First-principles data

AM05 gives CuTi (#187) a volume of 14 Å³ per atom. When CuTi (P4/mmm) is measured, the volume is 14.08 Å³/atom (diffraction).
PBE gives Mg5Se4Te (#119) a volume of 28 Å³ per atom.
MACE-MPA-0+D3(BJ) (machine-learned potential) predicts that ZnGa2S4 (R-3m) has a volume of 20 Å³ per atom.
rigid-ion Morse (force field) gives SrTiO3 (Imma) (-0.5% uniaxial strain along [100]) (remark: doubtful) a volume of 12 Å³ per atom. Experiment gives unstrained SrTiO3 (Pm-3m) a volume of 11.85 Å³/atom (diffraction).
CHGNet 0.3.0 (machine-learned potential) gives SnSi3O8 (#47) (-2% equibiaxial strain in (001)) a volume of 9 Å³ per atom.
PET-OMat-S (machine-learned potential) predicts that Ge13Sn3 (#8) has a volume of 26 Å³ per atom.
PBE+D3(BJ) predicts that In2Ga2AsBi3 (#160) has a volume of 33 Å³ per atom.
PBEsol gives octalithium plumbate (#148) ([0001] axis strained uniaxially by +0.8%) a volume of 9 Å³ per atom. When unstrained Li8PbO6 (R-3) is measured, the volume is 9.24 Å³/atom (diffraction).